Task: estimate the DFT-PBEsol result for AlCo4Mn2Ge (space group P4/mmm, no. 123) (-1.5% uniaxial strain along [001]).
Answer: cell volume per atom 11.3 Å^3/atom

Q: What does r²SCAN+D3(BJ) give for GaAl5In2Te4S4 (space group Cm, no. 8)?
A: The cell volume per atom is 27.0 Å^3/atom.

Task: estimate the optB88-vdW result for Al3P2As (space group P3m1, no. 156) (at 1 GPa).
Answer: cell volume per atom 21.3 Å^3/atom

Task: estimate the DFT-r2SCAN result for In3AgIr2Y3 (space group P-62m, no. 189).
Answer: cell volume per atom 21.8 Å^3/atom

Task: estimate the r²SCAN+rVV10 result for Sn2Al2AgLiSe8 (space group Imm2, no. 44).
Answer: cell volume per atom 23.3 Å^3/atom

Task: estimate the r²SCAN+D3(BJ) result for AuCuCs2C4 (space group P4/mmm, no. 123).
Answer: cell volume per atom 28.4 Å^3/atom

Task: estimate the DFT-PBEsol result for PbSnBe2As4 (space group I-4, no. 82).
Answer: cell volume per atom 22.5 Å^3/atom

Q: What does DFT-HSE06 give for LaMn2Sn2 (space group I4/mmm)?
A: The cell volume per atom is 24.8 Å^3/atom.

In experiments on VPO5 (Pnma), the volume is 11.87 Å³/atom (diffraction).
Q: What does LAK give for VPO5 (vanadyl phosphate) (space group P4/nmm, no. 129) (started as P4/nmm)?
A: The cell volume per atom is 11.5 Å^3/atom.

Task: estimate the rev-vdW-DF2 result for ordered Hf0.75Zr0.25S2 (space group R-3m, no. 166).
Answer: cell volume per atom 22.9 Å^3/atom

Q: What does PET-OMAD-S (machine-learned potential) give for Al3InPSb3 (space group R3m, no. 160)?
A: The cell volume per atom is 28.1 Å^3/atom.

Task: estimate the DFT-r2SCAN result for Cu2SiSe2Te (space group Imm2, no. 44).
Answer: cell volume per atom 22.4 Å^3/atom

Q: What does DFT-r2SCAN give for Ge5Si5C2 (space group Cm) (+1.6% uniaxial strain along [010])?
A: The cell volume per atom is 17.8 Å^3/atom.

Task: estimate the SOGGA11-X result for half-Heusler PbPdZr (space group F-43m, no. 216).
Answer: cell volume per atom 22.4 Å^3/atom

Q: What does DFT-PBEsol give for Mg3PN3 (space group P63/mmc) (at 1.5 GPa)?
A: The cell volume per atom is 12.9 Å^3/atom.

Q: What does DFT-r2SCAN give for InZnGeN3 (space group Cc, no. 9)?
A: The cell volume per atom is 12.7 Å^3/atom.

Q: What does PET-OMat-S (machine-learned potential) give for TaMo2Pt2Al4 (space group C222) (at 4 GPa)?
A: The cell volume per atom is 15.4 Å^3/atom.

Q: What does DFT-PBEsol give for Sn2Ge3Se2Te3 (space group Imm2) (+1.5% uniaxial strain along [001])?
A: The cell volume per atom is 26.7 Å^3/atom.

Task: estimate the DFT-PBEsol result for SnHfO4 (space group P4/nmm, no. 129).
Answer: cell volume per atom 10.8 Å^3/atom

As measured, AgAlO2 (P63/mmc) has a volume of 11.09 Å³/atom (diffraction).
Q: What does SOGGA11 give for delafossite silver aluminate (space group R-3m, no. 166)?
A: The cell volume per atom is 11.2 Å^3/atom.

Q: What does Stillinger-Weber (force field) give for HgZn3SeTe3 (space group Amm2)?
A: The cell volume per atom is 28.1 Å^3/atom.

Q: What does DFT-PBEsol give for Pt2Ta3ZrGe4 (space group P1, no. 1) (P1 order with 50% unlike pairs)?
A: The cell volume per atom is 16.6 Å^3/atom.

Task: estimate the PET-OMat-S (machine-learned potential) result for Fe2CuAuO4 (space group P-6m2, no. 187).
Answer: cell volume per atom 12.3 Å^3/atom

Q: What does DFT-r2SCAN give for Ag2SiSeTe2 (space group Cmc21) (-0.8% biaxial strain in the (100) plane)?
A: The cell volume per atom is 28.2 Å^3/atom.